low quartz (SiO2), +1% biaxial strain in the (0001) plane; optB88-vdW; computed E_g 5.79 eV [expt.: unstrained SiO2 (quartz, P3121): band gap = 9.0 eV (approximate)]
SrNi2Al [R-3m]; r2SCAN+rVV10; average volume per atom 19.5 Å³ per atom
HfTaSe2Te2 [P2/m]; rVV10; lowest zone-center optical phonon frequency (negative if imaginary) 67.00 cm-1
La2Sr2S3OCl2 [Pm]; PBEsol (remark: doubtful); average electron effective mass 2.13 m_e
Zr2CoNi [P21/m], -1% biaxial strain in the (001) plane; r2SCAN; average volume per atom 16.2 Å³ per atom
YPd2As2 [P-3m1]; optB88-vdW; density of states N(E) averaged over approximately E_F ± 0.2 eV 0.638 states/eV per atom
BaCdO2 [P3121]; PBEsol; average electron effective mass 0.41 m_e
NiAs-type AuSn, +1% uniaxial strain along [0001]; MS2; average volume per atom 22.4 Å³ per atom [expt.: unstrained AuSn (P63/mmc): volume = 22.35 Å³/atom (diffraction)]
Zr2TiS3H3I3 [Cm], on the lattice of Zr2TiS3H3Br3; r2SCAN+D3(BJ); computed minimum direct energy gap 1.760 eV
KNaLiP [R3m]; HSE06; computed E_g 0.74 eV
C54 RuAl2; LDA; G_VRH 114.8 GPa; aggregate Young's modulus Y (VRH) 286.4 GPa; Hill-averaged Poisson ratio 0.247; v_L (polycrystal) 7.306 km/s; speed of sound (shear waves, polycrystal) 4.233 km/s; Θ_D (elastic) 589.0 K [expt.: Debye temperature = 520 K (orthorhombic TiSi2 type, ceramic, from elastic constants, ultrasonic pulse echo)]
Rb2HfCl2I4 [C2/m], +1% uniaxial strain along [100]; LAK; computed E_g 2.80 eV
FeIr3 [R-3m]; PBEsol+SOC; net magnetization 0.74 Bohr magnetons per atom
Mo3Ru [P4/mmm]; r2SCAN; average volume per atom 15.2 Å³ per atom
Pb3ZnSTe2Se [Pm]; PET-OMAD-S (machine-learned potential); average volume per atom 29.8 Å³ per atom
VFeCoGe [F-43m]; r2SCAN; enthalpy of formation -0.20 eV/atom